Simulation summary

formula  symmetry  system  theory  remark  result  expt.
CsCl-type GdCd  Pm-3m  -  PBEsol  -  volume 26 Å³/atom  -
SiGeC14  Imm2  +0.75% biaxial strain in the (100) plane  PBE  -  lattice constant a 5.366 Å; lattice constant b 5.499 Å; lattice constant c 7.825 Å; density 3.867 g/cm³; mean distance to the nearest neighbour 1.608 Å; shortest distance from Si to its first shell of neighbours 1.760 Å  -
Au8S  No. 71  optimized from an Immm cell  PBEsol  -  energy of formation 0.3 eV/atom  -
CoVSi2  P21  -  PBEsol  -  energy of formation -0.5 eV/atom  -
Hg2PI  No. 156  cell parameters taken from Cd2PI  r²SCAN  -  density of states within about 0.2 eV of the Fermi level 0.036 states/eV per atom  -
GaB3N2P2  No. 25  -  PBE+D3(BJ)  -  hole mass (harmonic mean over directions) 0.352 m_e  -
TiNbMo2  No. 44  uniaxially strained by +1.6% along [100]  PBE  -  volume 17 Å³/atom  -
CsAsF6  No. 148  cell parameters taken from CsSbF6  RPBE  -  calculated smallest direct gap 4.316 eV  -
Sr2FeAl3O8  No. 4  -  PBE+U  -  net moment 0.4 μB/atom  -
LaGdO2Se  No. 156  -  MACE-MPA-0 (machine-learned potential)  without LO-TO splitting  top optical phonon 380 cm-1  -
GeSi2O6  No. 5  +2% strain along the [001] axis, no transverse cell relaxation  PBEsol  -  mean distance to the nearest neighbour 1.640 Å; shortest distance from Ge to its first shell of neighbours 1.743 Å; longest distance from Ge to its first shell of neighbours 1.747 Å  -
InScO3  No. 155  -  LDA  -  mean electron mass 0.36 m_e  -
shandite (Ni3Pb2S2)  -  -  PBE  -  density 8.444 g/cm³; mean distance to the nearest neighbour 2.369 Å; lattice constant a 5.690 Å; lattice constant c 13.77 Å; mean distance from the Pb site to its first shell of neighbours 2.879 Å  density 8.867 g/cm³ (shandite (β), 298 K, X-ray density), a = 5.576, c = 13.658 Å (β, shandite, 298 K, natural specimen, X-ray diffraction)
Na3As-type K3As  P63/mmc  -  PBE  -  elastic constant C44 4.82 GPa; Poisson's ratio (Hill average) 0.302; longitudinal speed of sound in a polycrystal 3.172 km/s; transverse speed of sound in a polycrystal 1.688 km/s; elastic Debye temperature 166.1 K  -
CsHfF3  Pm-3m  -  PBEsol  -  energy of formation -2.4 eV/atom  -
CsBe2BO3F2  R32  -  PBE  -  lowest optical phonon at the zone centre (negative if imaginary) 66.42 cm⁻¹; mean electronic relative permittivity 2.274; long-wavelength refractive index (mean over directions) 1.508; birefringence (extraordinary less ordinary index) -0.067  size of the birefringence 0.0614 (single crystal, at 546 nm)
Cd2FeGe2O7  No. 113  -  r²SCAN  -  largest spin moment on one atom 3.790 μB  -
CsYTi2O6  No. 123  -  PBE  -  mean electron mass 0.62 m_e  -
Cu2HgSiTe4  No. 39  -  r²SCAN  -  density 6.399 g/cm³; mean distance to the nearest neighbour 2.595 Å; lattice constant a 8.636 Å; lattice constant b 8.564 Å; lattice constant c 12.16 Å  Cu2HgSiTe4 (stannite, I-42m): density 6.551 g/cm³ (300 K, X-ray)
fluorite-type SnO2  Fm-3m  -  PBE  -  shear modulus (Hill average) 55.47 GPa; Young's modulus (Hill average) 151.4 GPa; elastic constant C44 12.00 GPa  SnO2 (P42/mnm): shear modulus 101.8 GPa (single crystal, average of measured elastic constants), Young's modulus 233 GPa
Ba2AgSb  Fm-3m  +1.5% biaxial strain in the (001) plane  PBEsol  -  volume 35 Å³/atom  -
Cr6RuIrN2  No. 123  -  SevenNet-l3i5 (machine-learned potential)  -  energy of formation -0.3 eV/atom  -
hcp Co  -  -  PBE  -  density of states within about 0.2 eV of the Fermi level 0.884 states/eV per atom; mean Fermi velocity 3.350 10⁵ m/s; spin polarisation near the Fermi level -64.74 %; largest spin moment on one atom 1.661 μB  ordered moment 1.71 μB (powder, for Co)
Si3Sn  No. 115  (001)-plane biaxial strain: -1.6%  LDA  -  volume 22 Å³/atom  -